Simulation summary

| Compound | Symmetry | Case | Functional | Remark | Volume per atom [Å^3/atom] | experiment |
|---|---|---|---|---|---|---|
| VW5N6 | P-6m2 | - | GGA-PBEsol | - | 9.8 | - |
| Pd2Mo | Immm | - | LDA | - | 14.2 | - |
| AlGeP | P3m1 | - | GGA-PBEsol | - | 21.3 | - |
| LuCuS2 | R-3m | - | PET-OMat-S (machine-learned potential) | - | 18.3 | LuCuS2 (Pnma): volume = 20.06 Å³/atom (diffraction) |
| CaH2 | Fm-3m | - | LDA | - | 12.4 | CaH2 (Pnma): volume = 12.25 Å³/atom (150 K, diffraction) |
| Ta3Sn | Pm-3n | - | r2SCAN+D3(BJ)+SOC | - | 18.3 | volume = 18.36 Å³/atom (diffraction) |
| HfNbMoN3 | P312 | - | HSE | - | 10.7 | - |
| Ga2Ti3 | R-3m | - | r²SCAN | - | 16.1 | - |
| LaRu | P63/mmc | - | HSEsol | - | 24.7 | - |
| Ni2Sr2Si5Ge | Amm2 | - | optB88-vdW | - | 17.9 | - |
| CoMn3 | Pm-3m | - | GGA-PBEsol | doubtful | 10.2 | - |
| AgBS2 | Cc | under an applied pressure of 4 GPa | WC | - | 17.0 | - |
| Sn5GeSi2C2 | Cm | - | r²SCAN | - | 22.4 | - |
| GaInPSb | Pmm2 | - | r²SCAN | - | 27.1 | - |
| ZnAgPdCa | R3m | - | WC | - | 20.2 | - |
| In2Ti4CO | P-3m1 | - | WC | - | 14.4 | - |